How well do first-principles methods describe ε-Ti2N?

Formation energy
- calculated, DFT (PBEsol): -1.487 eV/atom
- calculated, r2SCAN+rVV10: -1.508 eV/atom
- calculated, AM05: -1.42 eV/atom
- calculated, SevenNet-l3i5 (machine-learned potential): -1.376 eV/atom
- calculated, the RPA on formation and cohesion (on PBE's orbitals): -1.31 eV/atom
- calculated, PET-OMat-S (machine-learned potential): -1.367 eV/atom
- calculated, HSE06 hybrid DFT: -1.429 eV/atom
- calculated, RPA@r2SCAN: -1.312 eV/atom
- calculated, vdW-DF: -1.461 eV/atom
- calculated, MACE-MPA-0 (machine-learned potential): -1.35 eV/atom
- calculated, r2SCAN meta-GGA: -1.458 eV/atom
- calculated, DFT (PBE): -1.332 eV/atom
- calculated, PET-MAD-S 1.6 (machine-learned potential): -1.496 eV/atom
- calculated, DFT-LDA: -1.649 eV/atom
- measured: -397.4 kJ/mol, or -1.373 eV/atom (formation enthalpy, handbook value quoted as experimental)

Density
- calculated, DFT (PBEsol): 5.048 g/cm³
- calculated, DFT (PBE): 4.895 g/cm³
- calculated, r2SCAN meta-GGA: 4.95 g/cm³
- calculated, r2SCAN+rVV10: 4.98 g/cm³
- measured: 4.91 g/cm³ (X-ray density)
- measured: 4.913 g/cm³ (X-ray density)